rev-vdW-DF2 run on triclinic RbCdAsBr3Cl3 [P1] (remark: doubtful: it includes the strain energy of another functional's geometry) finished: energy of formation = -1.2 eV/atom
DFT-LDA run on tetragonal Mg2Hg3Te5 [I-4m2] finished: mean electron mass = 0.04 m_e
r²SCAN run on CuHg2TlTe4 [Cm] finished: energy of formation = -0.2 eV/atom
BEEF-vdW run on trigonal W2Si [P-3m1], lattice fixed to that of W2Al finished: density of states within about 0.2 eV of the Fermi level = 0.723 states/eV per atom, mean Fermi velocity = 6.015 10⁵ m/s, Drude plasma energy (mean over directions) = 7.238 eV, Drude plasma energy (in the basal plane) = 6.782 eV, Drude plasma energy (along c) = 8.073 eV, resistivity times mean free path, ρλ (mean over directions) = 6.424 10⁻¹⁶ Ω m²
r²SCAN run on zinc-blende mercury telluride, (001) biaxial strain, ε = -4.5% finished: volume = 34 Å³/atom; vs expt.: unstrained HgTe (F-43m): volume 33.50 Å³/atom (diffraction)
revPBE0 run on rhombohedral Mo2SSeTe2 [R3m], (0001) biaxial strain, ε = -1.2% finished: calculated band gap = 1.7 eV
r²SCAN run on monoclinic KNa2POS3 [Cm] finished: lattice constant a = 7.748 Å, lattice constant b = 9.556 Å, lattice constant c = 5.748 Å, density = 2.156 g/cm³, mean distance to the nearest neighbour = 2.101 Å, β of the conventional cell = 124.3 °
rev-vdW-DF2 run on monoclinic Hf2TiSe5S [Cm] (remark: doubtful: it includes the strain energy of another functional's geometry) finished: energy of mixing from Hf2TiS6 and Hf2TiSe6 in the C2/m structure = 4.741 meV/atom